{"formula": "AgZnInSe3", "sg": "Cm", "xc": "HSE06", "ΔHf [eV/atom]": -0.64}
{"formula": "Mg3CdSe4", "sg": "No. 31", "xc": "r2SCAN+rVV10", "ΔHf [eV/atom]": -1.27}
{"formula": "Hf2SnSb3", "sg": "No. 31", "xc": "r2SCAN+rVV10", "ΔHf [eV/atom]": -0.47}
{"formula": "spinel Dy2CdS4", "xc": "r2SCAN", "ΔHf [eV/atom]": -1.96}
{"formula": "TaVCo", "sg": "No. 38", "xc": "r2SCAN", "ΔHf [eV/atom]": -0.16}
{"formula": "Ta4Ru", "sg": "No. 87", "xc": "r2SCAN+rVV10", "ΔHf [eV/atom]": -0.26}
{"formula": "CsCl-type HfCo", "case": "non-spin-polarized", "xc": "r2SCAN", "ΔHf [eV/atom]": -0.23, "measured": "HfCo (Pm-3m): formation enthalpy = -85.6 kJ/mol (298 K, direct synthesis calorimetry)"}
{"formula": "ZrSi", "sg": "Fm-3m", "case": "no spin", "xc": "r2SCAN", "ΔHf [eV/atom]": -0.75, "measured": "ZrSi (phase not stated): formation enthalpy = -149.5 kJ/mol"}
{"formula": "MgHgTe2", "sg": "No. 160", "xc": "HSE06+D3", "ΔHf [eV/atom]": -0.57}
{"formula": "Ca4MgFe3O8", "sg": "No. 81", "xc": "r2SCAN+U", "ΔHf [eV/atom]": -2.50}
{"formula": "Pb2UO5", "sg": "No. 15", "xc": "r2SCAN+rVV10", "ΔHf [eV/atom]": -2.33}
{"formula": "ZrNb2C3", "sg": "No. 71", "xc": "PBEsol", "ΔHf [eV/atom]": -0.73}
{"formula": "Sb16Te3", "sg": "No. 166", "xc": "r2SCAN+rVV10", "ΔHf [eV/atom]": -0.03}
{"formula": "AgHg2GaSe4", "sg": "No. 121", "xc": "r2SCAN+rVV10", "ΔHf [eV/atom]": -0.37}
{"formula": "Sc2Mn2C3", "sg": "No. 12", "xc": "r2SCAN", "ΔHf [eV/atom]": -0.40}
{"formula": "Y2RhGa", "sg": "P21/m", "xc": "r2SCAN", "ΔHf [eV/atom]": -0.78}
{"formula": "Cu8Ga7ZrO16", "sg": "No. 1", "xc": "r2SCAN", "ΔHf [eV/atom]": -1.43}
{"formula": "BS2", "sg": "No. 14", "xc": "r2SCAN+rVV10", "ΔHf [eV/atom]": -0.45}
{"formula": "Y7Cu3Te12", "sg": "No. 1", "xc": "r2SCAN+rVV10", "ΔHf [eV/atom]": -1.34}
{"formula": "YIn23Al8P32", "sg": "No. 111", "xc": "r2SCANh", "ΔHf [eV/atom]": -0.51}
{"formula": "Fe5Ga2Ge", "sg": "I4/mmm", "xc": "r2SCAN", "ΔHf [eV/atom]": -0.06}
{"formula": "Ga4GeAs2Te", "sg": "I-42m", "xc": "r2SCAN+rVV10", "ΔHf [eV/atom]": -0.32}
{"formula": "Li4Ni3Fe3Sn2O16", "sg": "No. 8", "xc": "r2SCAN+U", "ΔHf [eV/atom]": -1.61}
{"formula": "Pb2CdBr6", "sg": "No. 147", "xc": "r2SCAN+rVV10", "ΔHf [eV/atom]": -1.02}